Calculated properties

monoclinic ordered Ga0.5Al0.25In0.25P (Pm, No. 6) | GFN1-xTB (tight binding) | average volume per atom: 23 A^3/atom
scrutinyite-type SnO2 | rigid-ion Morse (force field) | average volume per atom: 12 A^3/atom [experiment: SnO2 (P42/mnm): volume = 11.91 Å³/atom (diffraction)]
monoclinic YTaO4 (P2_1, No. 4) | MACE-MPA-0+D3(BJ) (machine-learned potential) | average volume per atom: 12 A^3/atom [experiment: YTaO4 (P2/c): volume = 12.22 Å³/atom (diffraction)]
tetragonal SrPbZrTiO6 (P4mm, No. 99) | DFT (PBEsol) | average volume per atom: 13 A^3/atom
orthorhombic HfZr2C3 (Immm, No. 71) | SevenNet-0 (machine-learned potential) | average volume per atom: 13 A^3/atom
trigonal PbBr2 (P3m1, No. 156) | rVV10 | average volume per atom: 35 A^3/atom [experiment: PbBr2 (Pnma): volume = 30.32 Å³/atom (diffraction)]
Ge5Si (P3m1) | DFT (PBE) | average volume per atom: 23 A^3/atom
orthorhombic HfGeO4 (Cmmm, No. 65) | PET-OMAD-S (machine-learned potential) | average volume per atom: 11 A^3/atom [experiment: HfGeO4 (I41/a): volume = 10.34 Å³/atom (diffraction)]
rhombohedral GeSb2Te4 (R3m, No. 160) | rev-vdW-DF2 | average volume per atom: 31 A^3/atom
monoclinic ordered TiNiSi0.75Ge0.25 (Pm, No. 6) | SevenNet-l3i5 (machine-learned potential) | average volume per atom: 13 A^3/atom
B2 YZn (Pm-3m, No. 221) | DFT (PBEsol) | average volume per atom: 22 A^3/atom [experiment: volume = 22.90 Å³/atom (diffraction)]
marshite (CuI) | DFT-LDA | average volume per atom: 25 A^3/atom [experiment: volume = 29.08 Å³/atom (diffraction)]
tetragonal BaSrBi3Sb3 (P-4m2, No. 115) | DFT (PBEsol) | average volume per atom: 30 A^3/atom
tetragonal FeCoPd (I4mm, No. 107) | DFT (PBEsol) | average volume per atom: 12 A^3/atom
TiAl4 (R-3m) | DFT (PBE) | average volume per atom: 17 A^3/atom
ZrS2 (P21/c) | GFN1-xTB (tight binding) | average volume per atom: 21 A^3/atom
cubic Si7C (P-43m, No. 215) | GFN1-xTB (tight binding) | average volume per atom: 19 A^3/atom
hexagonal ordered Sn0.5Ge0.5 (P6_3mc, No. 186) | PET-OMat-S (machine-learned potential) | average volume per atom: 30 A^3/atom
tetragonal ordered Sn0.75Ge0.25 (I-42d, No. 122) | DFT (PBEsol) | average volume per atom: 25 A^3/atom
tetragonal PbHg2Sn2S5 (I4/mmm, No. 139) | DFT (PBE) (remark: doubtful: the cell's symmetry or starting geometry may have kept it from a lower structure) | average volume per atom: 24 A^3/atom
Ba3SrS6 (Imm2) | r2SCAN meta-GGA | average volume per atom: 28 A^3/atom
InB5As6 (Pm) | DFT (PBEsol) | average volume per atom: 16 A^3/atom
trigonal TiMoAlC (P-3m1, No. 164) | PET-MAD-S 1.6 (machine-learned potential) | average volume per atom: 14 A^3/atom
zinc-blende AlAs (F-43m) | PET-OMAD-S+D3(BJ) (machine-learned potential) | average volume per atom: 22 A^3/atom [experiment: volume = 22.67 Å³/atom (diffraction)]